compound	space group	case	method	remark	result	observed
sodium yttrium sulfide	R-3m	-	HSE	-	theoretical bandgap 3.2 eV	NaYS2 (R-3m): band gap = 4.01 eV (doped, band edge in photoluminescence excitation)
BaSrO2	P4/mmm	-	PET-OMAD-S (machine-learned potential)	doubtful: the cell and its end members may not have kept one structure	excess enthalpy over a mechanical mixture of Fm-3m SrO and Fm-3m BaO 53.00 meV atom⁻¹	-
ordered Mg$_{0.5}$Zn$_{0.5}$O	P-4m2	-	GGA-PBEsol	-	elastic stiffness c13 119.2 GPa; elastic stiffness c33 148.6 GPa; elastic stiffness c44 69.49 GPa; Hill-averaged Poisson ratio 0.357; v$_L$ (polycrystal) 6.641 km s⁻¹; transverse sound velocity v$_t$ of the polycrystalline aggregate 3.135 km s⁻¹	-
AlAg	R-3m	-	GGA-PBEsol	-	electronic DOS in a window of about ±0.2 eV centered on the Fermi energy 0.321 states/eV per atom; average electron speed at the Fermi level 10.03 10⁵ m/s; direction-averaged Drude plasma frequency 8.079 eV; Drude ħω_p (ab-plane component) 8.510 eV; unscreened plasma frequency along c 7.139 eV; bulk resistivity × MFP, directional mean 8.467 10⁻¹⁶ Ω m²	-
Ti2Mg	P63/mmc	-	PET-OMat-S (machine-learned potential)	-	formation energy 0.2 eV per atom	-
ordered Cs$_{0.25}$K$_{0.75}$H	Pm-3m	-	LDA	-	v$_L$ (polycrystal) 3.599 km s⁻¹; transverse sound velocity v$_t$ of the polycrystalline aggregate 2.136 km s⁻¹; Debye temperature from elastic constants 248.0 K	-
ordered In$_{0.75}$Al$_{0.25}$Sb	P-4m2	-	GGA-PBEsol	-	mean atomic volume 33 Å3/atom	-
ScGaAl2N4	P4mm	-1% uniaxial strain along [001]	GGA-PBEsol	-	mean transverse normal strain 0.301 %	-
Ge$_5$Si	P3m1	(11-20)-plane biaxial strain: +0.75%	GGA-PBEsol	-	mean atomic volume 23 Å3/atom	-
Ni$_3$Pd	P6$_3$/mmc	-	GGA-PBE	-	theoretical bandgap 0.0 eV	-
K4BeP2	R-3m	-	PET-OMAD-S (machine-learned potential)	-	elastic stiffness c44 2.37 GPa; Hill-averaged Poisson ratio 0.347; v$_L$ (polycrystal) 3.890 km s⁻¹; transverse sound velocity v$_t$ of the polycrystalline aggregate 1.883 km s⁻¹; Debye temperature from elastic constants 200.0 K	-
CaZn2As2	P-3m1	on the lattice of CaZn2P2	GGA-PBE	-	hole conductivity effective mass (directional harmonic mean) 0.160 m_0	-
B2 MgAg	Pm-3m	2.5 GPa	LDA	without LO-TO splitting	top zone-centre optical mode 228 cm-1	-
AlB2-type scandium diboride	-	-	GGA-PBEsol	-	electronic DOS in a window of about ±0.2 eV centered on the Fermi energy 0.307 states/eV per atom; average electron speed at the Fermi level 6.067 10⁵ m/s; arithmetic mean of the Voigt and Reuss shear moduli 203.2 GPa; Hill-averaged Young's modulus 455.5 GPa; elastic stiffness c11 513.4 GPa; elastic stiffness c12 49.64 GPa	Young's modulus = 480 GPa (experiment quoted from Levchenko et al.)
CdZnS2	R3m	-	GGA-PBEsol	-	elastic stiffness c33 124.3 GPa; elastic stiffness c44 20.30 GPa; Hill-averaged Poisson ratio 0.347; v$_L$ (polycrystal) 4.659 km s⁻¹; transverse sound velocity v$_t$ of the polycrystalline aggregate 2.257 km s⁻¹; Debye temperature from elastic constants 270.2 K	-
cubic indium phosphide	F-43m	-2.4% strain applied along the [110] axis	TPSS	-	mean atomic volume 26 Å3/atom	unstrained InP (F-43m): volume = 25.03 Å³/atom (diffraction)
magnesium germanium nitride	P3m1	(0001)-plane biaxial strain: +3%	r²SCAN	doubtful: the gap is so narrow that the bands may be inverted	conduction-band effective mass 0.10 m_0	-
full-Heusler HfPd$_2$Ga	-	with the lattice vectors of HfPd$_2$Al	GGA-PBEsol	-	electronic DOS in a window of about ±0.2 eV centered on the Fermi energy 0.572 states/eV per atom; average electron speed at the Fermi level 4.472 10⁵ m/s	-
Ga$_2$AlN$_3$	P3m1	+3% biaxial strain in (0001), no Poisson relaxation	GGA-PBE	-	theoretical bandgap 1.7 eV	Ga2AlN3 (alloy, P63mc): band gap = 4.09 eV (film, photoluminescence peak)
B6O	R-3m	-	GGA-PBEsol	-	mean atomic volume 7 Å3/atom	volume = 7.34 Å³/atom (diffraction)
B2AsSb	R3m	+3% uniaxial strain along [0001]	PET-OMat-S+D3(BJ) (machine-learned potential)	-	mean atomic volume 16 Å3/atom	-
B2 WMo	Pm-3m	-	r²SCAN	-	mean atomic volume 16 Å3/atom	-
RuRh	P-3m1	-	r²SCAN	-	product of resistivity and electron mean free path in the ab plane 4.414 10⁻¹⁶ Ω m²; out-of-plane (c-axis) ρλ product 6.407 10⁻¹⁶ Ω m²	-
boron nitride	Fmm2	4 GPa	GFN1-xTB (tight binding)	-	conduction-band effective mass 0.86 m_0	-